1. InAl2P3 [Immm]: PBEsol D(E) averaged from about 0.2 eV below to about 0.2 eV above EF 0.431 states/eV per atom
2. Sc₃Ni₂Zn [No. 123]: optB88-vdW D(E) averaged from about 0.2 eV below to about 0.2 eV above EF 0.720 states/eV per atom
3. Cu₂TiP₂ [No. 164], lattice parameters set to Cu₂HfP₂ values: TPSS D(E) averaged from about 0.2 eV below to about 0.2 eV above EF 0.233 states/eV per atom
4. Ta₂W₂Mo [No. 107]: AM05 D(E) averaged from about 0.2 eV below to about 0.2 eV above EF 0.509 states/eV per atom
5. half-Heusler CoNbSb [F-43m]: PBEsol+SOC D(E) averaged from about 0.2 eV below to about 0.2 eV above EF 1.559 states/eV per atom
6. Pb₅Sb₂OTe [No. 123]: LDA D(E) averaged from about 0.2 eV below to about 0.2 eV above EF 0.182 states/eV per atom
7. PdSi [Pm-3m]: GW (G0W0@PBE) D(E) averaged from about 0.2 eV below to about 0.2 eV above EF 0.315 states/eV per atom, average vF 9.821 10⁵ m/s
8. CoCuAl5 [Cm]: r2SCAN D(E) averaged from about 0.2 eV below to about 0.2 eV above EF 0.410 states/eV per atom
9. ordered AgGaSe₁.₅Te₀.₅ [No. 160]: r2SCAN+D3(BJ) D(E) averaged from about 0.2 eV below to about 0.2 eV above EF 0.425 states/eV per atom
10. BaMg₂Cu [No. 160]: LDA D(E) averaged from about 0.2 eV below to about 0.2 eV above EF 0.675 states/eV per atom, average vF 4.909 10⁵ m/s
11. NbMoCN [R3m]: optB86b-vdW D(E) averaged from about 0.2 eV below to about 0.2 eV above EF 0.424 states/eV per atom, average vF 4.839 10⁵ m/s
12. Zr₂SiP₃ [No. 115]: WC D(E) averaged from about 0.2 eV below to about 0.2 eV above EF 0.264 states/eV per atom
13. TaMo₇ [No. 229]: WC D(E) averaged from about 0.2 eV below to about 0.2 eV above EF 0.604 states/eV per atom
14. NiTi [P21/m], +1.2% shear strain between [100] and [010]: HSE06 D(E) averaged from about 0.2 eV below to about 0.2 eV above EF 0.263 states/eV per atom, average vF 4.095 10⁵ m/s, strain energy Es 0.627 meV atom⁻¹, shear component of the stress tensor 1.186 GPa
15. Ti₂TaPd₃Ge₃ [No. 38]: r2SCAN D(E) averaged from about 0.2 eV below to about 0.2 eV above EF 0.463 states/eV per atom
16. Hf₂GaC [No. 166]: PBEsol+SOC D(E) averaged from about 0.2 eV below to about 0.2 eV above EF 0.294 states/eV per atom, average vF 5.945 10⁵ m/s
17. RuRhGa₂ [No. 123]: r2SCAN+rVV10 D(E) averaged from about 0.2 eV below to about 0.2 eV above EF 0.294 states/eV per atom, average vF 7.231 10⁵ m/s
18. FePt₂Ni [No. 123], biaxial ε∥ = +0.5%, (001) plane: r2SCAN+rVV10 D(E) averaged from about 0.2 eV below to about 0.2 eV above EF 0.600 states/eV per atom, average vF 4.256 10⁵ m/s, DOS spin polarization near EF -55.24 %, maximum local spin moment 3.449 μ_B
19. InY₂Ag [No. 123]: HSE06 D(E) averaged from about 0.2 eV below to about 0.2 eV above EF 0.446 states/eV per atom, average vF 5.257 10⁵ m/s, Voigt–Reuss–Hill shear modulus 34.52 GPa, VRH Young's modulus 87.94 GPa, elastic constant C11 95.89 GPa, elastic constant C12 42.74 GPa
20. Cr3Si-type Nb₃Si, biaxial ε∥ = +2%, (001) plane: r2SCAN D(E) averaged from about 0.2 eV below to about 0.2 eV above EF 1.229 states/eV per atom, strain energy Es 12.41 meV atom⁻¹, average of the two in-plane principal stresses (tension taken as positive) 6.188 GPa
21. B11 TiCu, under +1.5% shear between [100] and [001]: r2SCAN D(E) averaged from about 0.2 eV below to about 0.2 eV above EF 0.579 states/eV per atom, average vF 3.899 10⁵ m/s, strain energy Es 0.892 meV atom⁻¹, shear component of the stress tensor 1.343 GPa
22. ScTaAg [No. 129]: WC D(E) averaged from about 0.2 eV below to about 0.2 eV above EF 0.746 states/eV per atom
23. MgPd2As [Fm-3m], on the lattice of MgPd2Sb: PBEsol D(E) averaged from about 0.2 eV below to about 0.2 eV above EF 0.385 states/eV per atom, average vF 5.487 10⁵ m/s
24. TaBS [No. 166], lattice parameters set to TaBSe values: r2SCAN+D3(BJ) D(E) averaged from about 0.2 eV below to about 0.2 eV above EF 0.143 states/eV per atom
25. BePb₂S₃ [No. 71]: PBEsol D(E) averaged from about 0.2 eV below to about 0.2 eV above EF 0.128 states/eV per atom
26. CaF2-type NiSi₂, (001) plane strained biaxially by +2%, remaining dimensions unchanged: r2SCAN+rVV10 D(E) averaged from about 0.2 eV below to about 0.2 eV above EF 0.279 states/eV per atom, average vF 6.764 10⁵ m/s, direction-averaged Drude plasma frequency 5.444 eV, bare in-plane plasma frequency ωp,ab 5.479 eV, Drude plasma energy ħω_p along the c axis 5.373 eV, ρ0λ averaged over transport directions 13.74 10⁻¹⁶ Ω m² [experimental value: unstrained NiSi2 (Fm-3m): plasma energy 4.6 eV (Drude fit to optical constants); unstrained NiSi2 (Fm-3m): plasma energy 4.6 eV]
27. TiIrRhCu [F-43m]: PBEsol D(E) averaged from about 0.2 eV below to about 0.2 eV above EF 1.141 states/eV per atom, average vF 2.465 10⁵ m/s, Voigt–Reuss–Hill shear modulus 63.83 GPa, VRH Young's modulus 175.9 GPa, elastic constant C11 268.0 GPa, elastic constant C12 225.1 GPa
28. NiAs-type IrSn, P = 3 GPa: r2SCAN D(E) averaged from about 0.2 eV below to about 0.2 eV above EF 0.354 states/eV per atom, average vF 8.554 10⁵ m/s
29. MgAu₄Sn [No. 216]: r2SCAN D(E) averaged from about 0.2 eV below to about 0.2 eV above EF 0.274 states/eV per atom
30. Co₃Ge [No. 221]: rSCAN D(E) averaged from about 0.2 eV below to about 0.2 eV above EF 1.537 states/eV per atom, average vF 2.224 10⁵ m/s, DOS spin polarization near EF -72.19 %, maximum local spin moment 1.639 μ_B
31. Al₃B₂N₄Sb [No. 160]: r2SCAN D(E) averaged from about 0.2 eV below to about 0.2 eV above EF 0.078 states/eV per atom
32. Rh₈PdPt [No. 83]: HSE06 D(E) averaged from about 0.2 eV below to about 0.2 eV above EF 1.000 states/eV per atom